DFT results

In$_{2}$Au$_{5}$Ge (space group P1, triclinic)
functional: DFT-r2SCAN
interband ε$_{2}$ at 3 eV: 8.9
interband ε$_{2}$ at 5 eV: 4.6

In$_{2}$Au$_{2}$CaBa (space group P$\bar{3}$m1, trigonal)
functional: DFT-r2SCAN
interband ε$_{2}$ at 3 eV: 6.2
interband ε$_{2}$ at 5 eV: 5.7

TlCoSbCl6 (space group P312)
functional: r²SCAN+U+rVV10
in-plane (ab) hole effective mass: 3.0 mₑ
hole eff. mass (c direction): 1.7 mₑ

Sn$_{4}$Ga$_{4}$In$_{3}$ (space group Amm2, orthorhombic)
functional: DFT-r2SCAN
plasma frequency: 6.41 eV
root-mean-square Fermi velocity: 9.60 ×10⁵ m/s
resistivity–mean free path product (ρλ): 12.4 ×10⁻¹⁶ Ω m²
lowest Drude plasma frequency: 5.55 eV
ω$_{p}$,max: 6.92 eV
product of resistivity and electron mean free path along the most favourable axis: 11.1 ×10⁻¹⁶ Ω m²

Cr2(PO4)(P2O7) (space group C2/c)
functional: r²SCAN+U
compression modulus: 91 GPa

CaEuCN$_{2}$Br$_{2}$ (space group Cm, monoclinic)
functional: DFT-r2SCAN
E$_{hull}$: 14 meV per atom
cohesive energy: 5.01 eV per atom
mass per unit volume: 4.37 g/cm^3

CoFe$_{3}$ (space group C2/m, monoclinic)
functional: DFT-r2SCAN
maximum ρλ over the transport axes: 12.7 ×10⁻¹⁶ Ω m²
spin polarization P of the electric current: 65 %

CuRhNiSr (space group R3m, rhombohedral)
functional: DFT-r2SCAN
Cu quadrupolar coupling constant C$_{Q}$ (absolute value): 29.7 MHz
highest zero-field quadrupole resonance frequency of the Cu nuclei: 14.8 MHz

Tm2(C2O4)3·6H2O (space group P-1)
functional: r²SCAN+rVV10
number of electrons in occupied 5d states per Tm atom: 1.2
centroid of the occupied Tm 5d PDOS (E$_{VBM}$ = 0): -4.00 eV
number of electrons in occupied 1s states per H atom: 0.4
centroid of the occupied H 1s PDOS (E$_{VBM}$ = 0): -6.86 eV
number of electrons in occupied 2p states per C atom: 1.9
centroid of the occupied C 2p PDOS (E$_{VBM}$ = 0): -6.25 eV

TlB$_{3}$O$_{5}$ (space group P2$_{1}$2$_{1}$2$_{1}$, orthorhombic)
functional: DFT-r2SCAN
volume per atom: 12.3 Å³ per atom
expt.: volume 12.18 Å³/atom (diffraction)

MnAg$_{2}$F$_{6}$ (space group C2/m, monoclinic)
functional: DFT-HSE06
calculated band gap E$_{g}$: 2.80 eV

β-GaBr$_{2}$
functional: r²SCAN+rVV10
in-plane (ab) hole effective mass: 3.5 mₑ
hole eff. mass (c direction): 1.4 mₑ